{"formula": "Nb1 O4 W1", "sg": "Cmmm, #65", "xc": "GGA-PBE", "volume [Å³/atom]": 11.6}
{"formula": "C6 Hf2 Nb1 Ti3", "sg": "C2/m, #12", "case": "-2.4% equibiaxial strain in (001)", "xc": "MACE-MPA-0 (machine-learned potential)", "volume [Å³/atom]": 10.8}
{"formula": "Bi8 Te9", "sg": "R-3m, #166", "case": "+1% equibiaxial strain in (0001)", "xc": "rVV10", "volume [Å³/atom]": 36.5, "expt.": "unstrained Bi8 Te9 (R-3m): volume = 34.02 Å³/atom (diffraction)"}
{"formula": "rock-salt SnSe", "xc": "r²SCAN", "volume [Å³/atom]": 27.2, "expt.": "volume = 27.27 Å³/atom (diffraction)"}